Relaxed structures from a DFT study of Zn on Zr's site in Pb2ZrTiO6 (R3m)

They can include metastable forms and reference structures, such as a clean host or a free molecule. Learned potentials proposed many of the starting structures, and made any amorphous part.

A periodic cell (O36Pb12Ti6ZnZr5), relaxed in r2SCAN with forces of up to 0.22 eV/Å left:
60
Lattice="5.7339 -6.621 -4.7477 -2.867 8.2762 -4.7477 5.7339 6.621 4.7477" pbc="T T T"
O 3.002 0.18 -7.602
O 4.31 2.317 -7.557
O 1.605 2.517 -7.572
O 4.892 3.684 -7.381
Ti 2.762 1.64 -6.206
O 7.066 5.644 -5.379
O 4.348 5.73 -5.391
O 5.735 -1.648 -5.312
O 4.309 0.803 -5.263
O 2.964 3.286 -5.302
O 1.419 5.824 -5.273
Pb 5.672 3.434 -4.938
Zr 5.704 0.043 -3.866
Zr 2.84 4.925 -3.944
Zr 8.557 5.107 -3.923
O 7.246 -1.127 -2.923
O 1.386 4.031 -2.859
O 4.442 4.132 -2.902
O 3.031 6.648 -2.893
O 1.614 8.931 -2.851
O 4.188 -0.872 -2.839
O 5.816 1.703 -2.785
O 7.21 4.058 -2.8
O 4.318 9.004 -2.818
Pb 5.762 -3.211 -2.553
Pb 8.547 1.992 -2.544
Pb 5.526 6.585 -2.471
Pb -0.069 6.78 -2.465
Pb 2.824 1.778 -2.387
Ti 2.912 -1.616 -1.496
Ti 8.605 -1.498 -1.478
Ti 5.747 3.317 -1.503
Ti -0.034 3.373 -1.512
Ti 2.835 8.356 -1.536
O 2.78 0.005 -0.565
O 1.298 2.415 -0.616
O 4.279 2.569 -0.612
O 9.962 2.56 -0.576
O 5.797 4.974 -0.577
O 4.255 7.303 -0.571
O 4.285 12.41 -0.58
O 8.562 -0.001 -0.517
O 7.129 2.482 -0.48
O 1.504 7.333 -0.534
O 7.156 7.45 -0.486
O 2.961 9.872 -0.48
Pb 2.773 5.176 -0.261
Pb 0.295 0.257 -0.16
Pb 8.548 5.022 -0.072
Pb 5.808 0.022 -0.001
Pb 5.609 9.952 -0.049
Zn 3.236 1.607 0.665
Zr 8.68 1.68 0.891
Zr 5.651 6.611 0.87
O 4.179 5.479 1.83
O 4.348 10.727 1.829
O 8.519 3.419 1.896
O 7.152 5.692 1.901
O 5.606 8.351 1.85
Pb 5.902 3.457 2.229
